According to DFT-PBE, a neutral niobium monovacancy (site 1 of 2) in K3TaNb2O9 (P4mm) (periodic cell with 30 atoms) has a calculated widest gap near the Fermi level of 1.211 eV and a calculated gap between filled and empty levels of 0.000 eV. At the DFT (LDA) level, rock-salt lead monotelluride shows a calculated widest gap near the Fermi level of 0.794 eV and a calculated gap between filled and empty levels of 0.794 eV. In experiments on it, the band gap is 0.31 eV (direct). At the DFT-r2SCAN level, P substituting for S in Cd2SSe (P-4m2) (1 in 8) shows a calculated widest gap near the Fermi level of 1.066 eV and a calculated gap between filled and empty levels of 0.000 eV. At the HSE06@PBE level, a neutral arsenic antisite on the phosphorus site in GaAl5P2As4 (Cm) (periodic cell with 36 atoms) shows a calculated widest gap near the Fermi level of 2.069 eV and a calculated gap between filled and empty levels of 2.069 eV. According to PBE0@PBE, β-trisilicon tetranitride has a calculated widest gap near the Fermi level of 6.480 eV and a calculated gap between filled and empty levels of 6.480 eV. Measurements on Si3N4 (amorphous) find a band gap of 5.0 eV (stoichiometric). According to DFT-PBE, P substituting for Si (site 2 of 4) in Si (I-43m) (4.35% P) has a calculated widest gap near the Fermi level of 1.167 eV and a calculated gap between filled and empty levels of 0.000 eV. Measurements on undoped Si (diamond structure, Fd-3m) find a band gap of 1.1 eV (0 K). At the DFT (LDA) level, an arsenic atom occupying a phosphorus lattice site (next to 4 Ga) in In2Ga3P5 (Cm) (1 of 15 replaced) shows a calculated widest gap near the Fermi level of 0.941 eV and a calculated gap between filled and empty levels of 0.941 eV. When Ga0.6In0.4P (alloy, F-43m) is measured, the optical gap is 1.85 eV (continuous film 3-3.5 nm thick on GaP(111), ion-implanted and annealed, light absorption edge extrapolation). According to DFT (LDA), a lead atom occupying an indium lattice site in β-indium(II) selenide (P63/mmc) (25% Pb doping) has a calculated widest gap near the Fermi level of 0.285 eV and a calculated gap between filled and empty levels of 0.000 eV. Experiment gives InSe (P63/mmc) a band gap of 1.34 eV (as the energy of the lowest free exciton, at 17 K, by optical absorption, on a single crystal). According to DFT-HSE06, LiCr3O8 (Pnnm) (remark: not the ground state) has a calculated widest gap near the Fermi level of 2.821 eV, a calculated gap between filled and empty levels of 2.821 eV and a largest spin moment on one atom of 2.396 μB. At the DFT-HSE06 level, B4SbP3 (P-43m) shows a calculated widest gap near the Fermi level of 1.671 eV and a calculated gap between filled and empty levels of 1.671 eV. According to PBE+D3(BJ), Ga2Al2PAs3 (P3m1) has a calculated widest gap near the Fermi level of 0.907 eV and a calculated gap between filled and empty levels of 0.907 eV. According to HSE06@PBE, BiBr3 (C2/m) has a calculated widest gap near the Fermi level of 3.533 eV and a calculated gap between filled and empty levels of 3.533 eV. According to r²SCAN0, a phosphorus atom occupying a sulfur lattice site (site 1 of 2) in Al4TeSeS2 (P3m1) (1 of 8 replaced) has a calculated widest gap near the Fermi level of 1.167 eV, a calculated gap between filled and empty levels of 0.353 eV and a largest spin moment on one atom of 0.231 μB. According to DFT-PBE, a neutral molybdenum antisite on the tungsten site (next to 3 Se and 3 Te) in WMoSe3Te (P3m1) (periodic cell with 36 atoms) has a calculated widest gap near the Fermi level of 0.374 eV and a calculated gap between filled and empty levels of 0.374 eV. At the DFT-PBEsol level, an antimony atom occupying a titanium lattice site (site 1 of 2) in Ti5SiN8 (I-4) (1 of 10 replaced) shows a calculated widest gap near the Fermi level of 1.293 eV and a calculated gap between filled and empty levels of 0.000 eV. At the DFT-r2SCAN level, HfZrSi2O8 (P-4m2) shows a calculated widest gap near the Fermi level of 3.812 eV and a calculated gap between filled and empty levels of 3.812 eV. According to DFT-HSE06, a neutral selenium antisite on the tin site (next to 3 S and 3 Se) in HfSn2S4Se2 (P3m1) (periodic cell with 36 atoms) has a calculated widest gap near the Fermi level of 1.361 eV and a calculated gap between filled and empty levels of 1.361 eV. At the DFT (LDA) level, an arsenic atom occupying a sulfur lattice site (site 3 of 3) in WMo3S3Se5 (P3m1) (1 of 9 replaced) (remark: doubtful) shows a calculated widest gap near the Fermi level of 0.465 eV. At the DFT-r2SCAN level, a sulfur atom occupying an iodine lattice site (next to 6 Na) in KNa3I4 (Pm-3m) (1 of 16 replaced) shows a calculated widest gap near the Fermi level of 3.996 eV. At the vdW-DF level, an aluminum atom occupying a germanium lattice site in GeSiO4 (P-421m) (1 of 4 replaced) shows a calculated widest gap near the Fermi level of 3.386 eV and a calculated gap between filled and empty levels of 0.000 eV. At the PBE+D3(BJ) level, an indium atom occupying a tungsten lattice site (site 3 of 4) in W4S5Se3 (Pm) (12.5% In doping) shows a calculated widest gap near the Fermi level of 0.340 eV and a calculated gap between filled and empty levels of 0.000 eV. At the rSCAN level, a neutral germanium monovacancy (site 1 of 2) in HfSnGe2Si2N8 (P1) (periodic cell with 28 atoms) shows a calculated widest gap near the Fermi level of 0.905 eV and a calculated gap between filled and empty levels of 0.539 eV. At the DFT-r2SCAN level, WMoS4 (P-6m2) shows a calculated widest gap near the Fermi level of 0.912 eV and a calculated gap between filled and empty levels of 0.912 eV. Measurements on WMoS4 (alloy, P63/mmc) find a band gap of 1.4 eV (photoluminescence at ambient conditions). According to HSE06@PBE, a nitrogen atom occupying an oxygen lattice site (next to 3 Sn) in Sn3SiO8 (R-3) (1 of 16 replaced) has a calculated widest gap near the Fermi level of 2.525 eV, a calculated gap between filled and empty levels of 2.525 eV, a net spin moment of the cell of 1 μB and a largest spin moment on one atom of 0.286 μB.